Computed values

Calculations on FePtNi2 in R-3m with EAM (force field) (remark: without LO-TO splitting) yield a maximum zone-center phonon frequency (no LO-TO splitting) of 291 1/cm.

Calculations on Al2TeSe in Cm with PET-OMat-S+D3(BJ) (machine-learned potential) (remark: without LO-TO splitting) yield a maximum zone-center phonon frequency (no LO-TO splitting) of 446 1/cm.

Calculations on rhombohedral SnSiC$_{2}$ in #160 (biaxial ε$_{∥}$ = +1.6%, (0001) plane) with PBEsol (remark: without LO-TO splitting) yield a maximum zone-center phonon frequency (no LO-TO splitting) of 794 1/cm.

With rVV10, we obtain for orthorhombic Si$_{7}$C$_{9}$ in #25 (remark: without LO-TO splitting) a maximum zone-center phonon frequency (no LO-TO splitting) of 1256 1/cm.

Calculations on trigonal Sn$_{3}$HfS$_{2}$Se$_{6}$ in #156 with PBE+D3(BJ) (remark: without LO-TO splitting) yield a maximum zone-center phonon frequency (no LO-TO splitting) of 315 1/cm.

Calculations on cubic Mg$_{2}$AgAu in #225 with PBEsol (remark: without LO-TO splitting) yield a maximum zone-center phonon frequency (no LO-TO splitting) of 258 1/cm.

Calculations on Al3P2As in P3m1 (+2.4% biaxial strain in the (0001) plane) with PBE (remark: without LO-TO splitting) yield a maximum zone-center phonon frequency (no LO-TO splitting) of 418 1/cm.

With SevenNet-l3i5 (machine-learned potential), we obtain for Cs2NaNiF6 in Fm-3m (remark: without LO-TO splitting) a maximum zone-center phonon frequency (no LO-TO splitting) of 352 1/cm.

With PBE, we obtain for tetragonal Ga$_{4}$PAs$_{2}$Sb in #121 (remark: without LO-TO splitting) a maximum zone-center phonon frequency (no LO-TO splitting) of 329 1/cm.

Calculations on monoclinic Bi$_{2}$NaRbF$_{8}$ in #10 with PBEsol (remark: without LO-TO splitting) yield a maximum zone-center phonon frequency (no LO-TO splitting) of 430 1/cm.

Calculations on rhombohedral ZrFe$_{2}$CaO$_{6}$ in #155 with rigid-ion Morse (force field) (remark: without LO-TO splitting) yield a maximum zone-center phonon frequency (no LO-TO splitting) of 861 1/cm.

With MACE-MPA-0+D3(BJ) (machine-learned potential), we obtain for rhombohedral TaBiC$_{2}$ in #160 (remark: doubtful: it relaxed to a cell whose proportions differ from the given one's by over 8%; without LO-TO splitting) a maximum zone-center phonon frequency (no LO-TO splitting) of 487 1/cm.

Calculations on orthorhombic GeSi$_{7}$ in #35 (4.5 GPa) with PBE (remark: without LO-TO splitting) yield a maximum zone-center phonon frequency (no LO-TO splitting) of 546 1/cm.

With BLYP, we obtain for cubic BiNiY in #216 (with the lattice vectors of YPtBi) (remark: without LO-TO splitting) a maximum zone-center phonon frequency (no LO-TO splitting) of 116 1/cm.

With PET-MAD-S 1.6 (machine-learned potential), we obtain for rhombohedral AgLi$_{4}$F$_{5}$ in #166 (remark: without LO-TO splitting) a maximum zone-center phonon frequency (no LO-TO splitting) of 611 1/cm.

With PET-OMAD-S (machine-learned potential), we obtain for monoclinic SnGe$_{3}$S$_{4}$ in #12 (remark: without LO-TO splitting) a maximum zone-center phonon frequency (no LO-TO splitting) of 237 1/cm.

Calculations on cubic AlN in #216 with PBEsol (remark: without LO-TO splitting) yield a maximum zone-center phonon frequency (no LO-TO splitting) of 657 1/cm. Measurements on AlN (F-43m) find a highest zone-centre phonon of 646 cm⁻¹ (film, infrared spectroscopic ellipsometry).

Calculations on cubic diamond (C) (biaxial ε$_{∥}$ = +1%, (111) plane) with PET-OMat-S (machine-learned potential) (remark: without LO-TO splitting) yield a maximum zone-center phonon frequency (no LO-TO splitting) of 1246 1/cm. As measured, unstrained C (diamond, Fd-3m) has a highest zone-centre phonon of 1332 cm⁻¹ (single crystal, Raman).

Calculations on Ga2TeSe in P-6m2 with PBE+D3(BJ) (remark: without LO-TO splitting) yield a maximum zone-center phonon frequency (no LO-TO splitting) of 293 1/cm.

With PET-OMat-S (machine-learned potential), we obtain for tetragonal CaMnAsBi in #139 (remark: without LO-TO splitting) a maximum zone-center phonon frequency (no LO-TO splitting) of 210 1/cm.

Calculations on L10 PtFe in #123 (biaxial ε$_{∥}$ = +0.5%, (001) plane) with MEAM (force field) (remark: without LO-TO splitting) yield a maximum zone-center phonon frequency (no LO-TO splitting) of 223 1/cm.

Calculations on a 2D form of GeC (uniaxial ε = +0.8% along the shortest lattice translation) with PET-MAD-S 1.6 (machine-learned potential) (remark: without LO-TO splitting) yield a maximum zone-center phonon frequency (no LO-TO splitting) of 838 1/cm.

Calculations on ZrS2 in Pca21 (+1.5% uniaxial strain along [100], other dimensions held) with PBEsol (remark: without LO-TO splitting) yield a maximum zone-center phonon frequency (no LO-TO splitting) of 367 1/cm. Experimentally, unstrained ZrS2 (1T trigonal (phase I), P-3m1) has a highest zone-centre phonon of 332.7 cm⁻¹ (powder, Raman scattering).

Calculations on tetragonal Mo$_{2}$Ta in #139 with PBEsol (remark: without LO-TO splitting) yield a maximum zone-center phonon frequency (no LO-TO splitting) of 276 1/cm.